At the PET-OMat-S (machine-learned potential) level, GaAl4N5 [Immm] (at 6 GPa) shows a cell volume per atom of 8.5 Å³ per atom. At the r²SCAN-L level, TiRhAg<sub>2</sub> [I4/mmm, #139] (at p = 4.5 GPa) shows a cell volume per atom of 15.5 Å³ per atom. At the DFT-HSE06 level, Ag<sub>2</sub>PbSnCl<sub>6</sub> [R3, #146] shows a cell volume per atom of 29.2 Å³ per atom. At the HISS+SOC level, HfNb<sub>2</sub>C<sub>2</sub> [Immm, #71] shows a cell volume per atom of 13.6 Å³ per atom. At the DFT-r2SCAN level, TiBiTe<sub>2</sub> [P-6m2, #187] shows a cell volume per atom of 29.8 Å³ per atom. At the PET-OMat-S (machine-learned potential) level, Ca<sub>2</sub>Mg<sub>2</sub>Au<sub>4</sub>AlGa [C222, #21] shows a cell volume per atom of 21.8 Å³ per atom. Experiment gives HO (P41212) at ambient pressure a volume of 8.24 Å³/atom (diffraction). At the MACE-MPA-0+D3(BJ) (machine-learned potential) level, solid hydrogen peroxide (HO) (at p = 6 GPa) shows a cell volume per atom of 6.9 Å³ per atom. According to DFT-r2SCAN, Mg<sub>4</sub>S<sub>2</sub>SeTe [Cm, #8] has a cell volume per atom of 26.1 Å³ per atom. According to vdW-DF2, CsI<sub>2</sub> [C2/m, #12] has a cell volume per atom of 57.6 Å³ per atom. Experiment gives BAs (F-43m) at ambient pressure a volume of 13.63 Å³/atom (diffraction). According to GFN1-xTB (tight binding), w-boron arsenide (at p = 8 GPa) has a cell volume per atom of 12.5 Å³ per atom. In experiments on Ba3SrNb2O9 (P63/mmc), the volume is 16.33 Å³/atom (diffraction). At the DFT-r2SCAN level, Ba<sub>3</sub>SrNb<sub>2</sub>O<sub>9</sub> [P-3m1, #164] shows a cell volume per atom of 15.7 Å³ per atom. According to OFR2, ZnAlBS<sub>4</sub> [I-4, #82] has a cell volume per atom of 18.4 Å³ per atom.